Simulation summary

crystal; space group; case; method; remark; result; expt.
FeSi-type OsSi; P213; -; DFT (PBE); -; lowest optical phonon at the zone centre (negative if imaginary) 121.2 cm⁻¹; -
PtSe; Fm-3m; -; DFT (PBE); -; bulk modulus 131 GPa; -
ZrSnSe4; P-4m2; -; SevenNet-l3i5 (machine-learned potential); -; lowest optical phonon at the zone centre (negative if imaginary) 40.74 cm⁻¹; -
VSeO4; P21/c; no spin; AM05+U; doubtful: it includes the strain energy of another functional's geometry; energy relative to the ferromagnetic start 579.7 meV per V atom; -
MgZnAl4O8; F-43m; at 20 GPa; DFT (PBE); -; mean electron effective mass 0.39 m_e; -
Au3Cu3Sn2; P-6m2; +2% isotropic strain within the (0001) plane; r2SCAN meta-GGA; doubtful; energy relative to the unstrained cell 2.959 meV/atom; -
cuprite (red copper oxide); -; +1.2% isotropic strain within the (001) plane; DFT-LDA; -; mean electron effective mass 0.96 m_e; unstrained Cu2O (cuprite, Pn-3m): electron mass = 0.99 m_e
InS; R3m; -; PBE+D3(BJ); -; "shear modulus (Hill average) 17.20 GPa; Young's modulus (Hill average) 43.31 GPa; elastic constant C11 75.99 GPa; elastic constant C12 24.92 GPa; elastic constant C13 13.71 GPa"; -
galena (lead monosulfide); Fm-3m; -; r2SCAN meta-GGA; -; calculated band gap 0.69 eV; band gap = 0.4 eV (bulk)
Pd2InSb; Pmn21; -; DFT-LDA; doubtful: it includes the strain energy of another functional's geometry; formation energy -0.44 eV/atom; -
wurtzite carborundum; -; -; MEAM (force field); -; lowest optical phonon at the zone centre (negative if imaginary) 256.8 cm⁻¹; -
nickelous oxide; R-3m; +3% isotropic strain within the (11-20) plane; DFT (PBEsol); -; "largest spin moment on one atom 1.276 μB; energy relative to the unstrained cell 13.95 meV/atom; mean in-plane stress, positive in tension 8.482 GPa"; unstrained NiO (rhombohedral, R-3m): ordered moment = 2 μB (for Ni, neutron diffraction)
Mn6PtNi5; P2/m; -; DFT (PBE); -; "shortest distance from Pt to its first shell of neighbours 2.641 Å; longest distance from Pt to its first shell of neighbours 3.042 Å"; -
ordered In0.75Ga0.25Se; P3m1; -; PBE+D3(BJ); -; bulk modulus 27 GPa; -
RuVO4; P21/c; -1% isotropic strain within the (001) plane; PET-OMAD-S (machine-learned potential); -; "energy relative to the unstrained cell 2.853 meV/atom; mean in-plane stress, positive in tension -5.043 GPa"; -
WMo2N3; P63/mmc; -; SevenNet-0 (machine-learned potential); -; volume 10.2 Å³/atom; -
YInSe2Cl2; -; 2D form, at the lattice parameters of YInTe2Cl2; HSE06@PBE; doubtful; electron affinity 3.99 eV; -
Ti3CrN4; Pm-3m; -; SevenNet-l3i5 (machine-learned potential); -; formation energy -1.43 eV/atom; -
NaCu3F7; C2/c; -4.5% biaxial strain in the (010) plane, other dimensions held; DFT (PBE); doubtful: the cells may be in different spin or electronic states, so their differences needn't come from the stated change; net magnetic moment 0.09 μB/atom; -
ordered W0.5Mo0.5Al5; P312; +6.75% [11-20]/[1-100] shear strain; DFT (PBE); -; calculated band gap 0.00 eV; -
NbSiC2; R3m; ε_[1-100] = +1.5%, uniaxial; r2SCAN meta-GGA; -; calculated band gap 0.00 eV; -
MgZnW2O8; P2; -; DFT (PBE); -; calculated smallest direct gap 3.050 eV; -
KLaTi2O6; Fm-3m; -; r2SCAN meta-GGA; -; "Poisson's ratio (Hill average) 0.251; longitudinal speed of sound in a polycrystal 8.269 km/s; transverse speed of sound in a polycrystal 4.770 km/s; elastic Debye temperature 691.1 K"; -
Ca2Hg2CSe; P-6; -; r2SCAN meta-GGA; doubtful: it includes the strain energy of another functional's geometry; formation energy -0.18 eV/atom; -
W2MoVS8; Pmm2; -1% isotropic strain within the (010) plane; PBE+D3(BJ); -; volume 16.8 Å³/atom; -
dicesium oxide; R-3m; ε_[1-100] = +3%, uniaxial; DFT-LDA; -; calculated band gap 0.38 eV; Cs2O (R-3m): band gap = 2.1 eV (n-type, approximate)
IrCoNiSi6; Imm2; -; MACE-MPA-0 (machine-learned potential); -; formation energy -0.46 eV/atom; -
W2Fe4ZnSn; R-3m; spins alternating (10-10) planes; r2SCAN meta-GGA; -; net magnetic moment 0.00 μB/atom; -
ordered InSb0.6As0.4; I-4m2; -0.75% isotropic strain within the (001) plane; DFT (PBE); -; mean in-plane stress, positive in tension -0.452 GPa; -
Cd3S2Se; P-3m1; -; AM05; -; density of states at the Fermi level 0.102 states/eV per atom; -
ZrTaCN; R3m; -; DFT-LDA; -; formation energy -1.49 eV/atom; -
rock salt zirconium(III) nitride; Fm-3m; -; PET-OMAD-S (machine-learned potential); -; volume 11.8 Å³/atom; volume = 11.99 Å³/atom (diffraction)